PBEsol gives Be in P63/mmc (+0.8% biaxial strain in the (0001) plane) a lattice constant a of 2.275 Å, a lattice constant c of 3.561 Å, a density of 1.875 g/cm³, a mean distance to the nearest neighbour of 2.213 Å, a shortest distance from Be to its first shell of neighbours of 2.213 Å and a longest distance from Be to its first shell of neighbours of 2.275 Å. Experiment gives unstrained Be (hcp, P63/mmc) a = 2.27, c = 3.59 Å (298 K) and a density of 1.8 g/cm³ (293 K).

PBEsol gives a sheet of SnO a lattice constant a of 3.782 Å, a mean distance to the nearest neighbour of 2.228 Å, a height between the outermost atoms of 2.355 Å, a shortest distance from O to its first shell of neighbours of 2.228 Å and a longest distance from O to its first shell of neighbours of 2.228 Å.

r2SCAN gives Ga4N3Sb in P3m1 (at 2 GPa) a lattice constant a of 3.157 Å, a lattice constant c of 13.93 Å, a density of 6.113 g/cm³ and a mean distance to the nearest neighbour of 2.038 Å.

PBE+D3(BJ) predicts that Bi3SbTe6 in Cm (+1% biaxial strain in the (100) plane) has a lattice constant a of 20.06 Å, a lattice constant b of 4.400 Å, a lattice constant c of 7.629 Å, a density of 7.527 g/cm³, a mean distance to the nearest neighbour of 3.078 Å and a shortest distance from Bi to its first shell of neighbours of 3.064 Å.

r2SCAN gives Pd$_3$Au$_3$Sn$_2$ intermetallic in Pmm2 (-1.6% isotropic strain within the (001) plane) a lattice constant a of 4.620 Å, a lattice constant b of 5.862 Å, a lattice constant c of 5.121 Å, a density of 13.74 g/cm³, a mean distance to the nearest neighbour of 2.826 Å and a shortest distance from Pd to its first shell of neighbours of 2.784 Å.

PBE gives ilmenite TiFeO3 in R-3 a lattice constant a of 5.090 Å, a lattice constant c of 14.10 Å, a density of 4.777 g/cm³, a mean distance to the nearest neighbour of 1.939 Å, a shortest distance from Ti to its first shell of neighbours of 1.908 Å and a longest distance from Ti to its first shell of neighbours of 2.099 Å. Experiment gives it a = 5.082, c = 14.027 Å (ilmenite) and a density of 4.7 g/cm³ (ilmenite, specific gravity).

r2SCAN gives the niobium vanadium oxide Nb$_3$VO$_8$ in Cmmm ([001] axis strained uniaxially by -1.2%) a lattice constant a of 6.731 Å, a lattice constant b of 6.796 Å, a lattice constant c of 5.997 Å, a density of 5.540 g/cm³, a mean distance to the nearest neighbour of 1.999 Å and a shortest distance from V to its first shell of neighbours of 1.985 Å.

PBE predicts that the tantalum niobium phosphide TaNbP$_2$ in Pmm2 ([010] axis strained uniaxially by +0.8%) has a lattice constant a of 3.315 Å, a lattice constant b of 3.363 Å, a lattice constant c of 5.742 Å, a density of 8.713 g/cm³, a mean distance to the nearest neighbour of 2.546 Å and a shortest distance from Ta to its first shell of neighbours of 2.545 Å.

PBEsol predicts that Ge3Si7 in Imm2 (+0.8% biaxial strain in the (001) plane) has a lattice constant a of 3.920 Å, a lattice constant b of 3.922 Å, a lattice constant c of 27.28 Å, a density of 3.282 g/cm³, a mean distance to the nearest neighbour of 2.378 Å and a shortest distance from Si to its first shell of neighbours of 2.366 Å.

PBE gives the palladium nickel manganese nitride Pd$_3$Ni$_3$Mn$_2$N$_2$ in P4mm ([001] axis strained uniaxially by +1.6%) a lattice constant a of 3.966 Å, a lattice constant c of 8.037 Å, a density of 8.319 g/cm³, a mean distance to the nearest neighbour of 2.089 Å, a shortest distance from N to its first shell of neighbours of 1.808 Å and a longest distance from N to its first shell of neighbours of 2.378 Å.

r2SCAN gives the scandium aluminum oxide ScAlO$_3$ in Cm a lattice constant a of 11.73 Å, a lattice constant b of 3.029 Å, a lattice constant c of 6.323 Å, a density of 3.707 g/cm³, a mean distance to the nearest neighbour of 1.886 Å and a β of the conventional cell of 107.0 °. Experimentally, ScAlO3 (perovskite, Pnma) has a density of 4.28 g/cm³.

PBE+U predicts that the strontium vanadium silver oxide Sr$_4$V$_2$AgO$_9$ in Fmm2 has a lattice constant a of 5.478 Å, a lattice constant b of 29.93 Å and a lattice constant c of 5.501 Å.

PBE predicts that the copper lead aluminum arsenide CuPbAlAs$_2$ in Pmmm has a lattice constant a of 3.611 Å, a lattice constant b of 5.150 Å, a lattice constant c of 7.158 Å, a density of 5.583 g/cm³ and a mean distance to the nearest neighbour of 2.653 Å.

PBE+U predicts that KCoGe2O6 in C2/c has a lattice constant a of 10.42 Å, a lattice constant b of 9.377 Å, a lattice constant c of 5.607 Å and a β of the conventional cell of 107.8 °.

PBEsol predicts that the tungsten oxide WO$_3$ in P4/nmm (-1% isotropic strain within the (001) plane) has a lattice constant a of 5.284 Å, a lattice constant c of 3.949 Å, a density of 6.982 g/cm³, a mean distance to the nearest neighbour of 1.826 Å, a shortest distance from O to its first shell of neighbours of 1.764 Å and a longest distance from O to its first shell of neighbours of 1.888 Å. Experiment gives unstrained WO3 (P21/c) a density of 7.3 g/cm³. Experiment gives unstrained WO3 (P4/nmm) a = 5.303, c = 3.935 Å (diffraction).

PBE gives Ge$_3$Si$_3$N$_8$ in Cc (+2% isotropic strain within the (100) plane) a lattice constant a of 7.976 Å, a lattice constant b of 14.21 Å, a lattice constant c of 5.941 Å, a density of 4.085 g/cm³, a mean distance to the nearest neighbour of 1.778 Å and a shortest distance from N to its first shell of neighbours of 1.736 Å.